First-principles data

[DFT (PBE)] tetragonal SnTiBa₂O₆ in No. 123, under uniaxial strain of -1.2% in the [001] direction: calculated Eg = 1.83 eV
[revTPSS] Nb2AsP in Imm2, -2.25% biaxial strain in the (001) plane: calculated Eg = 0.00 eV
[DFT (PBEsol)] BiSbSeTe₂, free-standing 2D crystal, uniaxial ΔL/L0 = +3% along the in-plane direction orthogonal to a shortest lattice vector: calculated min. direct gap = 0.815 eV
[GLLB-SC] orthorhombic silicon(IV) oxide in No. 33, under uniaxial strain of -0.75% in the [001] direction: calculated Eg = 9.93 eV; vs measured: unstrained SiO2 (amorphous, fused silica): band gap = 9.0 eV (298 K)
[DFT (r2SCAN)] WMo7N8 in P2/m, +3% uniaxial strain along [100], other dimensions held: average DOS within approximately ±0.4 eV of the Fermi level = 0.403 states/eV per atom
[PET-OMat-S (machine-learned potential)] rutile TiO2 in P42/mnm, -1.2% biaxial strain in the (110) plane: energy relative to the unstrained structure = 5.618 meV atom⁻¹, mean in-plane normal stress in the tension-positive convention = -7.169 GPa
[MACE-MPA-0 (machine-learned potential)] cubic ZrHfSr₂O₆ in No. 225: average volume per atom = 14.5 Å3/atom
[DFT (r2SCAN)] ZrGeSi in F222: D_calc = 6.132 g/cm³, mean nearest-neighbor separation = 2.693 Å, lattice constant a = 5.183 Å, b lattice parameter = 8.843 Å, unit-cell edge length c = 9.073 Å, average nearest-neighbor distance at the 10-coordinate Zr site = 2.879 Å
[SevenNet-0 (machine-learned potential)] WC-type NbN in P-6m2, +1.5% biaxial strain in the (0001) plane: average volume per atom = 11.3 Å3/atom; vs measured: unstrained NbN (P-6m2): volume = 10.44 Å³/atom (diffraction)
[HSE06@PBE] orthorhombic Mo₃WTe₈ in No. 25, under uniaxial strain of +0.5% in the [100] direction: calculated min. direct gap = 1.254 eV
[DFT (r2SCAN)] CdBr2, sheet: ionization potential = 7.56 eV
[AM05] B2 MnAu in Pm-3m, +3% biaxial strain in the (111) plane, other dimensions held: total magnetic moment per atom = 0.00 μB/atom
[DFT-LDA] MgCdZn3O5 in R3m (remark: doubtful: it includes the strain energy of another functional's geometry): formation energy = -1.69 eV per atom
[PET-OMat-S+D3(BJ) (machine-learned potential)] trigonal Bi₃Te₂Se in No. 156: isotropic shear modulus μ (Hill approximation) = 16.09 GPa, isotropic Young's modulus in the Voigt–Reuss–Hill (VRH) scheme = 42.36 GPa, elastic tensor component C11 = 65.04 GPa, elastic tensor component C12 = 27.31 GPa, elastic tensor component C13 = 29.63 GPa, elastic tensor component C33 = 46.31 GPa
[DFT (PBE)] tetragonal Ni₂BaGeSi in No. 107: lattice constant a = 4.177 Å, unit-cell edge length c = 11.61 Å, D_calc = 5.825 g/cm³, mean nearest-neighbor separation = 2.540 Å
[DFT (PBEsol)] rhombohedral AlInCdO₄ in No. 160, under uniaxial strain of +1% in the [11-20] direction: average volume per atom = 12.3 Å3/atom
[TPSS] tetragonal TaHfC₂ in No. 123: formation energy = -0.94 eV per atom
[PBE+D3(BJ)] rhombohedral Ga₂In₂AsSb₃ in No. 160: isotropic shear modulus μ (Hill approximation) = 22.19 GPa, isotropic Young's modulus in the Voigt–Reuss–Hill (VRH) scheme = 57.52 GPa, elastic tensor component C11 = 79.26 GPa, elastic tensor component C12 = 36.91 GPa, elastic tensor component C13 = 26.28 GPa, elastic tensor component C33 = 85.97 GPa
[PBE+D3(BJ)] monoclinic indium(II) selenide in No. 12: isotropic shear modulus μ (Hill approximation) = 18.73 GPa, isotropic Young's modulus in the Voigt–Reuss–Hill (VRH) scheme = 47.33 GPa, relative energy vs. the P-6m2 polymorph = -2.33 meV atom⁻¹
[DFT (PBE)] orthorhombic MoW₆ in No. 69, -2% equibiaxial strain in (010): calculated Eg = 0.00 eV
[DFT (r2SCAN)] hcp Ag in P63/mmc, -3.6% biaxial strain in the (0001) plane (remark: doubtful): energy relative to the unstrained structure = 30.55 meV atom⁻¹
[PET-MAD-S 1.6 (machine-learned potential)] rhombohedral SnBeAs₂ in No. 160: formation energy = -0.18 eV per atom
[DFT-LDA] orthorhombic FeW in No. 65, -3.6% equibiaxial strain in (001): average DOS within approximately ±0.4 eV of the Fermi level = 0.832 states/eV per atom, maximum spin magnetic moment on a single atom = 1.869 Bohr magnetons
[DFT (PBEsol)] Ge2N2O in Cmc21, +1.6% biaxial strain in the (001) plane, other dimensions held (remark: doubtful): mean nearest-neighbor separation = 1.795 Å, shortest Ge nearest-neighbour distance = 1.772 Å